Calculated properties

IrRhNiAg in Cmm2 was studied in HSE06, where its theoretical energy gap equals 0.00 eV. cubic CoIr3 in Pm-3m, No. 221 was studied in PBEsol, where its theoretical energy gap equals 0.00 eV. Pb5GeSe3S3 in P4/mmm was studied in WC (remark: doubtful: the gap is so narrow that the bands may be crossed or inverted), where its theoretical energy gap equals 0.05 eV. Within HSE06, tetragonal Sr2PdLi in P4/mmm, No. 123 is found to have a theoretical energy gap of 0.00 eV. Within PBEsol, tetragonal CaC2 in I4/mmm, No. 139 (pressure: 6 GPa) is found to have a theoretical energy gap of 0.67 eV. Within HSE06, Ag2SnSbSe4 in P2/m is found to have a theoretical energy gap of 0.00 eV. When unstrained Ni3In (P63/mmc) is measured, the band gap is 0 eV (a metal, no gap). hexagonal Ni3In (uniaxial ε_[0001] = -2.4%, ε_⊥ = 0) was studied in r2SCAN, where its theoretical energy gap equals 0.00 eV. tetragonal AgCo4 in I4/m, No. 87 ((001) in-plane biaxial strain of +3%) was studied in MS1, where its theoretical energy gap equals 0.00 eV. dimorphite (As4S3) ((001) in-plane biaxial strain of +1%) was studied in DD-r2SCANH, where its theoretical energy gap equals 3.60 eV. Within MVS, rhombohedral Pb4GeS2Se3 in R-3m, No. 166 is found to have a theoretical energy gap of 0.49 eV. In experiments on unstrained SrO (Fm-3m), the band gap is 6.0 eV. Within SCAN, hexagonal SrO in P63/mmc, No. 194 ((11-20) in-plane biaxial strain of -1%) is found to have a theoretical energy gap of 3.42 eV. Within HSE06, rhombohedral InGa3N3As in R3m, No. 160 is found to have a theoretical energy gap of 0.00 eV.